DFT results

Calculations on monoclinic Cd2 Pd2 Pt1 S8 in C2/m, monoclinic with r2SCAN meta-GGA yield a density of 5.536 g/cc, a mean nearest-neighbour distance of 2.409 Å, a unit-cell edge length a of 12.13 Å, a unit cell dimension b of 7.218 Å, a lattice constant c of 6.249 Å and a ∠(a, c) of the conventional cell of 102.8 deg.
Calculations on rhombohedral B1 Ga2 In2 Sb5 in R3m, rhombohedral with r2SCAN meta-GGA yield a density of 5.612 g/cc, a mean nearest-neighbour distance of 2.590 Å, a unit-cell edge length a of 4.340 Å, a lattice constant c of 53.80 Å and an average distance from the Sb site to the atoms in its nearest-neighbour shell of 2.659 Å.
With rev-vdW-DF2, we obtain for monoclinic Ge2 Pb1 Se2 Te2 in C2/m, monoclinic a density of 6.123 g/cc, a mean nearest-neighbour distance of 2.617 Å, a unit-cell edge length a of 12.96 Å, a unit cell dimension b of 3.516 Å, a ∠(a, c) of the conventional cell of 119.6 deg and a mean Pb-site bond distance (CN = 6) of 3.209 Å.
Calculations on trigonal Hf2 N4 Ta3 in P3̄m1, trigonal with r2SCAN meta-GGA yield a density of 14.77 g/cc, a mean nearest-neighbour distance of 2.207 Å, a unit-cell edge length a of 3.121 Å, a lattice constant c of 12.74 Å and an average distance from the Ta site to the atoms in its nearest-neighbour shell of 2.217 Å.
With r2SCAN meta-GGA, we obtain for tetragonal As2 F2 O1 Sr2 Ti2 in I4/mmm, tetragonal a density of 4.938 g/cc, a mean nearest-neighbour distance of 2.374 Å, a unit-cell edge length a of 4.042 Å, a lattice constant c of 19.55 Å and a mean As-site bond distance (CN = 4) of 2.703 Å. In experiments on it, a = 4.049 Å.
With DFT (PBEsol), we obtain for orthorhombic Pd2 Sc7 Te2 in Imm2, orthorhombic a density of 5.431 g/cc, a mean nearest-neighbour distance of 2.752 Å, a unit-cell edge length a of 3.717 Å, a unit cell dimension b of 14.44 Å, a lattice constant c of 8.918 Å and a mean Pd-site bond distance (CN = 7) of 2.738 Å.
Calculations on Pb4GeSTe4 in I4mm with r2SCAN meta-GGA yield a density of 7.294 g/cc, a mean nearest-neighbour distance of 2.954 Å, a unit-cell edge length a of 4.497 Å, a lattice constant c of 32.51 Å and an average distance from the Ge site to the atoms in its nearest-neighbour shell of 2.391 Å.
With r2SCAN meta-GGA, we obtain for IrCo2CuAl4 in R-3m a density of 8.140 g/cc, a mean nearest-neighbour distance of 2.505 Å, a unit-cell edge length a of 4.110 Å, a lattice constant c of 20.15 Å and a mean Ir-site bond distance (CN = 8) of 2.529 Å.
Calculations on TaRhCoZn in F-43m (+3.6% biaxial strain in the (110) plane) with DFT (PBEsol) yield a density of 12.21 g/cc, a mean nearest-neighbour distance of 2.543 Å, a minimum first-shell distance around Rh of 2.572 Å, a maximum first-shell bond length around rhodium of 2.678 Å and an out-of-plane strain normal to (110) of -4.374 %.
Calculations on hexagonal Cs2 P1 Sb1 Zn2 in P6̄m2, hexagonal (P6̄m2 configuration, 50% heteroatomic pairs) with r2SCAN meta-GGA yield a density of 4.687 g/cc, a mean nearest-neighbour distance of 2.892 Å, a unit-cell edge length a of 8.675 Å and a lattice constant c of 11.94 Å.
Calculations on monoclinic Hf2 S8 Sn1 Zr1 in C2/m, monoclinic with r2SCAN+D3(BJ) yield a density of 5.025 g/cc, a mean nearest-neighbour distance of 2.545 Å, a unit-cell edge length a of 11.80 Å, a unit cell dimension b of 14.61 Å, a lattice constant c of 8.634 Å and a ∠(a, c) of the conventional cell of 133.0 deg.
Calculations on Hf3VS8 in R-3m with rev-vdW-DF2 yield a density of 5.455 g/cc, a mean nearest-neighbour distance of 2.463 Å, a unit-cell edge length a of 7.064 Å, a lattice constant c of 17.81 Å and a mean S-site bond distance (CN = 3) of 2.502 Å.
Calculations on monoclinic C3 La2 Mo2 in C2/m, monoclinic with r2SCAN meta-GGA yield a density of 7.249 g/cc, a mean nearest-neighbour distance of 2.220 Å, a unit-cell edge length a of 12.45 Å, a unit cell dimension b of 3.481 Å, a lattice constant c of 6.004 Å and a ∠(a, c) of the conventional cell of 117.1 deg.
With r2SCAN meta-GGA, we obtain for Hf3Co3GeSi2 in P-6 a density of 10.80 g/cc, a mean nearest-neighbour distance of 2.498 Å, a unit-cell edge length a of 6.263 Å, a lattice constant c of 3.805 Å and a mean Hf-site bond distance (CN = 15) of 2.929 Å.
With r2SCAN meta-GGA, we obtain for rhombohedral Al4 Co1 Ni1 Rh2 in R3̄m, rhombohedral a density of 7.180 g/cc, a mean nearest-neighbour distance of 2.516 Å, a unit-cell edge length a of 4.133 Å, a lattice constant c of 20.23 Å and a mean Ni-site bond distance (CN = 14) of 2.703 Å.
With r2SCAN meta-GGA, we obtain for A15 Ti₃Ir (+0.75% [110] uniaxial strain) a density of 8.938 g/cc, a mean nearest-neighbour distance of 2.544 Å, a minimum first-shell distance around Ir of 2.675 Å, a maximum first-shell bond length around iridium of 2.867 Å and an average lateral strain of -0.322 %.
With DFT (PBEsol), we obtain for monoclinic Li2 Se3 Si1 in Cc, monoclinic a density of 3.434 g/cc, a mean nearest-neighbour distance of 2.337 Å, a unit-cell edge length a of 6.733 Å, a unit cell dimension b of 12.54 Å, a lattice constant c of 6.538 Å and a ∠(a, c) of the conventional cell of 102.3 deg.
With r2SCAN meta-GGA, we obtain for monoclinic Hf2 O8 Si1 Ti1 in P2/m, monoclinic a density of 7.217 g/cc, a mean nearest-neighbour distance of 1.911 Å, a unit-cell edge length a of 4.602 Å, a unit cell dimension b of 3.035 Å, a lattice constant c of 9.243 Å and a ∠(a, c) of the conventional cell of 91.36 deg.
With r2SCAN+rVV10, we obtain for monoclinic Cl4 Ta1 in C2/m, monoclinic a density of 4.457 g/cc, a mean nearest-neighbour distance of 2.372 Å, a unit-cell edge length a of 11.72 Å, a unit cell dimension b of 6.753 Å, a lattice constant c of 8.150 Å and a ∠(a, c) of the conventional cell of 131.8 deg. As measured, it has a density of 4.35 g/cm³ (monoclinic) and a = 11.898, b = 6.775, c = 8.145 Å (diffraction cell quoted from ICSD 402406, on the paper's own axes).
Calculations on hexagonal Cu1 In3 Rh2 Y3 in P6̄2m, hexagonal with r2SCAN meta-GGA yield a density of 7.756 g/cc, a mean nearest-neighbour distance of 2.828 Å, a unit-cell edge length a of 7.597 Å, a lattice constant c of 3.772 Å and a mean Cu-site bond distance (CN = 9) of 2.844 Å.
Calculations on Ca3GdNP2 in Immm with DFT (PBEsol) yield a density of 3.820 g/cc, a mean nearest-neighbour distance of 2.517 Å, a unit-cell edge length a of 4.538 Å, a unit cell dimension b of 4.598 Å, a lattice constant c of 14.73 Å and a mean Gd-site bond distance (CN = 2) of 2.299 Å.
Calculations on TiSnPt3Se10 in P3m1 with r2SCAN+rVV10 yield a density of 7.607 g/cc, a mean nearest-neighbour distance of 2.561 Å, a unit-cell edge length a of 3.718 Å, a lattice constant c of 28.10 Å and a mean Ti-site bond distance (CN = 6) of 2.592 Å.
With r2SCAN meta-GGA, we obtain for hexagonal close-packed Rh a density of 12.37 g/cc, a mean nearest-neighbour distance of 2.680 Å, a unit-cell edge length a of 2.707 Å, a lattice constant c of 4.355 Å and a shortest Rh–X distance (X any atom) of 2.680 Å. Experiment gives Rh (ccp, Fm-3m) a density of 12.41 g/cm³ (293 K).
Calculations on NbMo2O8 in P-3m1 with r2SCAN+rVV10 yield a density of 4.091 g/cc, a mean nearest-neighbour distance of 1.787 Å, a unit-cell edge length a of 5.751 Å, a lattice constant c of 5.850 Å and a mean Nb-site bond distance (CN = 6) of 1.981 Å.